Computed values

Within r²SCAN, O3-NaTiO2 (R-3m, no. 166) is found to have a mean atomic volume of 10.6 A^3/atom. SrSc2Se4 (Pnma) was studied in r2SCAN+rVV10, where its mean atomic volume equals 24.5 A^3/atom. Within r2SCAN+rVV10, Ca2(O2)F2 (C2/m, no. 12) is found to have a mean atomic volume of 12.9 A^3/atom. Within r2SCAN+rVV10, SeO2 (P6_3/m, no. 176) is found to have a mean atomic volume of 16.2 A^3/atom. In the lab, SeO2 (P42/mbc) shows a volume of 14.58 Å³/atom (139 K, diffraction). Within r²SCAN, CuBe (R-3m, no. 166) is found to have a mean atomic volume of 9.7 A^3/atom. In the lab, CuBe (Pm-3m) shows a volume of 9.82 Å³/atom (diffraction). AgHg2InS4 (I-42m, no. 121) was studied in r2SCAN+rVV10, where its mean atomic volume equals 24.9 A^3/atom. Within r²SCAN, BeSnP2 (I-42d) is found to have a mean atomic volume of 19.9 A^3/atom. Within r²SCAN, SiP (P42/m) is found to have a mean atomic volume of 24.4 A^3/atom. Measurements on SiP (Cmc21) find a volume of 20.64 Å³/atom (293 K, diffraction). Within r²SCAN, Y4SbTe3 (Pm-3m) is found to have a mean atomic volume of 29.4 A^3/atom. SrWO2N (Pmma) was studied in r²SCAN, where its mean atomic volume equals 12.6 A^3/atom. KLiO2 (P6_3/mmc, no. 194) was studied in r²SCAN, where its mean atomic volume equals 12.7 A^3/atom. Within HSE06, paraelectric LiNbO3 is found to have a mean atomic volume of 10.5 A^3/atom. Measurements on it find a volume of 10.29 Å³/atom (diffraction). As2S3 (C2, no. 5) was studied in r2SCAN+rVV10, where its mean atomic volume equals 23.9 A^3/atom. Experimentally, As2S3 (P21/c) has a volume of 23.38 Å³/atom (diffraction). Within r²SCAN, YScTi (P6_3/mmc, no. 194) is found to have a mean atomic volume of 25.1 A^3/atom. CdI2-type HfS2 was studied in r2SCAN+rVV10, where its mean atomic volume equals 22.4 A^3/atom. Ta8WOsSb2 (Pmm2, no. 25) was studied in r2SCAN+rVV10, where its mean atomic volume equals 17.5 A^3/atom.